Formula	Symmetry	Case	experimental value	Theory	Remark	Result
Cd₄SnSe₅	I4/mmm	-	-	r²SCAN	-	near-Fermi-level density of states (DOS, window half-width ≈ 0.2 eV) 0.121 states/eV per atom
ScAl3BN5	R3m	-	-	PET-OMAD-S (machine-learned potential)	without LO-TO splitting	highest phonon wavenumber at q = 0 (without LO–TO splitting) 1054 cm^-1
Lu₂O₃	Cmcm	-	-	MVS	-	hole effective mass (harmonic mean over directions) 1.141 m₀
Ru2PtAl4	R-3m	-	-	r²SCAN	-	volume 14.8 Å^3/atom
C4H4GaI3N2	P-1	-0.8% biaxial strain in the (001) plane	C4H4GaI3N2 (P-1): a = 7.149, b = 9.399, c = 9.517 Å (single crystal, 123 K, single-crystal X-ray diffraction, on the paper's own axes)	r²SCAN+D3(BJ)	-	a-axis length 7.139 Å; cell length b 9.290 Å; c-axis lattice parameter 9.478 Å; volumetric mass density 3.256 g/cc; nearest-neighbor distance averaged over all atoms 1.495 Å; shortest center-to-vertex distance in the H coordination polyhedron 1.082 Å
TaNbAs2	Imm2	-1.2% biaxial strain in the (001) plane	-	PET-OMat-S (machine-learned potential)	without LO-TO splitting	highest phonon wavenumber at q = 0 (without LO–TO splitting) 278 cm^-1
AuPb	P6₃/mmc	on the lattice of AuSn	-	WC+SOC	-	near-Fermi-level density of states (DOS, window half-width ≈ 0.2 eV) 0.315 states/eV per atom; mean Fermi speed 11.58 10⁵ m/s
Rb₂ScSbTe₄	P2/m	-	-	PBEsol	-	formation energy -0.87 eV per atom
AuAlGeSe4	I-4	on the lattice of AuAlSiSe4	-	MACE-MPA-0 (machine-learned potential)	-	elastic constant C44 19.91 GPa; isotropic Poisson ratio (VRH) 0.337; polycrystalline longitudinal elastic wave velocity vl 3.221 km s⁻¹; polycrystalline shear wave velocity 1.597 km s⁻¹; ΘD (elastic) 182.6 K
Fe5Pt6Ni	Cmmm	-	-	PBEsol	-	near-Fermi-level density of states (DOS, window half-width ≈ 0.4 eV) 0.839 states/eV per atom; near-EF spin polarization -39.71 %; largest on-site spin moment 3.038 μB
CoPd₄Zn	P4/mmm	at 6 GPa	-	LDA	-	volume 12.9 Å^3/atom
ordered Cd₀.₆Hg₀.₄S₀.₆Te₀.₄	I4̄m2	-	-	HSE06	doubtful: it includes the strain energy of another functional's geometry	formation energy -0.47 eV per atom